First-principles data

| crystal | space group | case | method | remark | result | measured |
|---|---|---|---|---|---|---|
| trigonal W$_{2}$SSe$_{3}$ | P3m1 | substitutional Cl on the Se site (Cl$_{Se}$) (site 2 of 3), substitution level 1/12 | HSE | doubtful: the cell may not be fully relaxed | calculated largest E$_{g}$ near the Fermi energy 0.605 eV; cell spin magnetic moment 1 Bohr magnetons; maximum atom-resolved spin moment 0.183 Bohr magnetons | - |
| rhombohedral antimony(III) sulfide (Sb$_{2}$S$_{3}$) | R$\bar{3}$m | two-dimensional crystal, number of layers: 1 | DFT-LDA | - | calculated bandgap energy 0.64 eV | bulk Sb2S3 (stibnite, Pnma): band gap = 1.72 eV |
| monoclinic Ge$_{3}$Si$_{4}$ | Cm | neutral Si-site vacancy (V$_{Si}$) (site 6 of 8), 42-atom cell, Si-rich growth conditions | MACE-MPA-0 (machine-learned potential) | - | formation enthalpy 2.50 eV | - |
| rhombohedral Ru-Ir compound RuIr(11$\bar{2}$0) | R$\bar{3}$m | 9.4 Å slab | GGA-PBE | - | electron work function 4.71 eV | - |
| rocksalt hafnium monocarbide | - | - | PW91 | - | N(E) within ~0.2 eV of E$_{F}$ 0.142 states/eV per atom | - |
| monoclinic InGaSSe | Cm | two-dimensional crystal, N = 2 layers | PBE+D3(BJ) | doubtful | ionization potential (IP) 5.65 eV | - |
| NiAs-type PtSn(10$\bar{1}$0) | - | 14.3 Å slab | GGA-PBEsol | - | surface formation energy 1.10 J/m² | - |
| Sn2S3Se | C2/m | sheet, 2 layers | TPSS | - | ionization potential (IP) 6.23 eV | - |
| monoclinic SiGe$_{5}$N$_{8}$ | Pm | neutral Ge-site vacancy (V$_{Ge}$) (site 1 of 5), simulation box of 28 atoms | r²SCAN | - | calculated largest E$_{g}$ near the Fermi energy 1.027 eV; calculated energy separation between the highest filled and lowest empty states 0.549 eV | - |
| tetragonal hafnium zirconium nitride (HfZr$_{2}$N$_{3}$) | I4/mmm | - | GGA-PBEsol | - | N(E) within ~0.4 eV of E$_{F}$ 0.317 states/eV per atom | - |
| tr6-calcium disilicide | - | substitutional Sr on the Ca site (Sr$_{Ca}$), substitution level 1/8 | PBE+D3(BJ) | - | N(E) within ~0.4 eV of E$_{F}$ 0.182 states/eV per atom | - |
| tetragonal strontium scandium vanadium oxide (Sr$_{2}$ScVO$_{6}$) | I4/m | - | PET-MAD-S 1.6+D3(BJ) (machine-learned potential) | - | V/N 12.1 A^3/atom | - |
| rocksalt zirconium mononitride(001) | - | 9.1 Å slab | GGA-PBE | - | electron work function 2.19 eV | ZrN (Fm-3m): work function = 3.9 eV |
| Hf3ZrO8 | I-42m | - | optB88-vdW | - | conduction-band effective mass 0.87 m₀ | - |
| trigonal cobalt nickel silicide (Co$_{2}$NiSi$_{6}$) | P$\bar{3}$m1 | (10$\bar{1}$0) surface, 6.5 Å slab | GGA-PBE | - | electron work function 4.80 eV | - |
| trigonal MgCdPI | P3m1 | neutral P-site vacancy (V$_{P}$), 36-atom supercell, -1% in-plane biaxial strain, (0001)-oriented in the ordered crystal's frame | GGA-PBE | - | average outward movement of the atoms coordinating the defect site -0.244 Å; maximum displacement of a host atom from its unrelaxed position 0.878 Å | - |
| trigonal indium aluminum nitride (InAl$_{2}$N$_{3}$) | P3m1 | (11$\bar{2}$0) surface, 4.9 Å slab | GGA-PBE | - | CBM depth below vacuum 4.21 eV | - |
| rhombohedral magnesium zinc tin oxide (MgZnSn$_{2}$O$_{6}$) | R3 | - | PBE+D3(BJ) | - | calculated largest E$_{g}$ near the Fermi energy 2.032 eV; calculated energy separation between the highest filled and lowest empty states 2.032 eV | - |
| Zn2NCl | R3m | sheet, 3 layers | r²SCAN+rVV10 | doubtful | electron work function 3.55 eV | - |
| hexagonal TaSiC$_{2}$ | P6$_{3}$mc | - | r²SCAN | - | N(E) within ~0.4 eV of E$_{F}$ 0.325 states/eV per atom | - |
| orthorhombic W$_{2}$S$_{3}$Se | Pmm2 | substitutional Re on the W site (Re$_{W}$) (site 3 of 4), substitution level 1/8 | r²SCAN | doubtful: it includes the strain energy of another functional's geometry | energy of substitution 1.84 eV | - |
| NbP2 | C2/m | V substituting for Nb, 1 in 12 | mBJ | - | calculated energy separation between the highest filled and lowest empty states 0.000 eV | - |
| orthorhombic tin silicide (SnSi$_{5}$) | Imm2 | - | GGA-PBEsol | - | V/N 22.1 A^3/atom | - |
| monoclinic InB$_{3}$N$_{2}$P$_{2}$ | P2$_{1}$/m | - | r²SCAN+D3(BJ) | - | V/N 13.8 A^3/atom | - |
| RuAl | - | (110) film, about 12 Å thick, with Ti for the outermost Al | DFT-LDA | - | electron work function 4.97 eV | - |
| rhombohedral SnBiSbTe$_{4}$ | R3m | - | HSE | - | calculated largest E$_{g}$ near the Fermi energy 0.499 eV; calculated energy separation between the highest filled and lowest empty states 0.499 eV | - |
| trigonal Ga$_{3}$AlN$_{3}$P | P3m1 | substitutional In on the Ga site (In$_{Ga}$) (site 3 of 3), substitution level 1/12 | DFT-LDA | - | N(E) within ~0.4 eV of E$_{F}$ 0.066 states/eV per atom | - |
| orthorhombic calcium carbonate (CaCO$_{3}$) | Pnma | - | r²SCAN | - | a-axis lattice constant 6.601 Å; unit-cell edge length b 8.517 Å; lattice parameter c 4.443 Å; ρ$_{calc}$ 2.662 g/cm3; mean nearest-neighbor separation 1.504 Å; mean Ca–neighbor distance (6 nearest neighbors) 2.368 Å | a = 7.15, b = 8.48, c = 4.13 Å (diffraction, on the paper's own axes), density = 2.94 g/cm³ (aragonite, 298 K) |
| tetragonal SnGeO$_{4}$ | I$\bar{4}$m2 | - | WC | - | conduction-band effective mass 0.22 m₀ | - |
| orthorhombic hafnium tin oxide (HfSnO$_{4}$) | Cmmm | substitutional Ta on the Hf site (Ta$_{Hf}$), biaxial ε$_{∥}$ = -0.8% on (010) ≡ {110}_tet, doping level 1/4 | MACE-MPA-0+D3(BJ) (machine-learned potential) | - | energy of substitution 1.98 eV | - |
| orthorhombic hafnium titanate (HfTiO$_{4}$) | Pmn2$_{1}$ | (100) surface, 7.8 Å slab | GGA-PBE | - | calculated bandgap energy 3.93 eV | HfTiO4 (orthorhombic, Pbcn): optical gap = 3.42 eV (nanostructure, nanocrystalline sputtered film, allowed indirect transition, optical transmission) |
| Li5Mg | P-6m2 | - | MEAM (force field) | - | V/N 21.4 A^3/atom | - |